ZnTe [F-43m], +1.5% shear strain between [110] and [001] by GGA-PBEsol -> strain energy E_s 0.625 meV atom⁻¹, stress in shear 0.486 GPa
rhombohedral HgSe3TeZn3 [R3m] by M11-L -> directional harmonic mean hole mass ⟨1/m_h*⟩⁻¹ 0.342 m₀
cubic CdMg3S4 [P-43m] by GGA-PBEsol -> static ε_r 7.2
monoclinic O4SnZr [P21/c] by PET-OMAD-S (machine-learned potential) -> arithmetic mean of the Voigt and Reuss shear moduli 77.10 GPa, VRH Young's modulus 204.0 GPa, Poisson's ratio (Voigt–Reuss–Hill average) 0.323, polycrystalline longitudinal elastic wave velocity v_l 6.966 km/s, transverse sound velocity v_t of the polycrystalline aggregate 3.561 km/s, Debye temperature from elastic constants 512.2 K
tetragonal Ca4PSn [P4/mmm] by MS2 -> density of electronic states g(E) within roughly 0.2 eV on either side of the Fermi level 0.414 states/eV per atom
NbIr7 [Fm-3m] by r²SCAN -> mean atomic volume 14.5 A^3/atom
orthorhombic Al3Ga2N5 [Imm2] by GGA-PBEsol -> incompressibility 197 GPa
TiVW2N2 [Imm2] by r2SCAN+SOC -> enthalpy of formation -0.69 eV per atom
trigonal ZnO (zinc monoxide) [P3m1] by DD-RSH-CAM -> calculated minimum direct band gap 3.856 eV [experimental value: ZnO (P63mc): band gap 3.2 eV (bulk)]
rhombohedral InSe2Y [R3m] by HSE -> calculated bandgap 1.13 eV
trigonal Ag2MgSi2Sr [P-3m1] by PET-OMAD-S (machine-learned potential) -> enthalpy of formation -0.25 eV per atom
HfTi2ZrO8 [Imm2] by HSE -> calculated minimum direct band gap 4.165 eV
monoclinic Pd3S3Se2Te [Cm], constrained to the Pt3TeS3Se2 lattice by r2SCAN+D3(BJ) (remark: without LO-TO splitting) -> highest Γ-point phonon frequency 283 cm⁻¹
orthorhombic Bi2O2Se (bismuth oxyselenide) [Immm] by r²SCAN -> lowest optical-branch frequency at the BZ center (negative for an imaginary mode) -65.50 cm⁻¹, ⟨ε_∞⟩ 8.925, static refractive index n(0) averaged over directions 2.987 [experimental value: Bi2O2Se (I4/mmm): electronic permittivity 13.3 (single crystal, in the basal plane, infrared reflectivity fit)]
orthorhombic Al3Cl4O4V [Fmm2], constrained to the Sc3VO4Cl4 lattice by rev-vdW-DF2+U -> magnetic moment per atom 0.17 μB per atom
monoclinic AgI4Rb2Tl [P2/m], constrained to the Rb2KTlI4 lattice by r²SCAN -> calculated bandgap 3.20 eV